{"compound": "BeS", "space_group": "P-3m1", "method": "HSE", "calculated E_g (direct) [eV]": 5.74, "calculated E_g^SOC [eV]": 4.53, "observed": "BeS (F-43m): band gap = 5.5 eV"}
{"compound": "AsCdCeN", "space_group": "P4/nmm", "method": "r²SCAN", "calculated E_g (direct) [eV]": 0.33}
{"compound": "Br6CaRbSc", "space_group": "P-31c", "method": "r2SCAN+rVV10", "calculated E_g (direct) [eV]": 3.90}
{"compound": "Br2CoFRb", "space_group": "P21/m", "method": "HSE", "calculated E_g (direct) [eV]": 4.22}
{"compound": "K2S2", "space_group": "P-62m", "method": "GW (G0W0@r2SCAN)", "calculated E_g (direct) [eV]": 4.44, "quasiparticle residue at the top of the valence band": 0.79, "quasiparticle weight at the conduction band minimum": 0.81}
{"compound": "AcBa4Ir3O12", "space_group": "C2/m", "method": "HSE", "calculated E_g (direct) [eV]": 1.40}
{"compound": "CaIn2O4", "space_group": "Cmcm", "method": "HSE", "calculated E_g (direct) [eV]": 3.33, "calculated E_g^SOC [eV]": 3.18, "observed": "CaIn2O4 (Pnma): band gap = 3.2 eV (powder, approximate, RuO2-loaded photocatalyst); CaIn2O4 (orthorhombic, Pnma): band gap = 3.88 eV (powder, diffuse reflectance)"}
{"compound": "C12H14N2", "space_group": "P21", "method": "HSE", "calculated E_g (direct) [eV]": 4.94, "calculated E_g^SOC [eV]": 4.66}
{"compound": "LiAgNpBr6", "space_group": "P-31c", "method": "HSE", "calculated E_g (direct) [eV]": 2.61}
{"compound": "Ba2HgO2Br2", "space_group": "C2/m", "method": "HSE", "calculated E_g (direct) [eV]": 5.21, "calculated E_g^SOC [eV]": 4.88, "calculated smallest direct gap including spin–orbit coupling (SOC) [eV]": 5.14}
{"compound": "EuFr2H4", "space_group": "I4/mmm", "method": "HSE", "calculated E_g (direct) [eV]": 1.84}
{"compound": "O10Sn2Ti3", "space_group": "Cmm2", "method": "GW (G0W0@r2SCAN)", "calculated E_g (direct) [eV]": 3.57, "quasiparticle residue at the top of the valence band": 0.73, "quasiparticle weight at the conduction band minimum": 0.75, "calculated E_g^SOC [eV]": 3.57, "calculated smallest direct gap including spin–orbit coupling (SOC) [eV]": 3.57}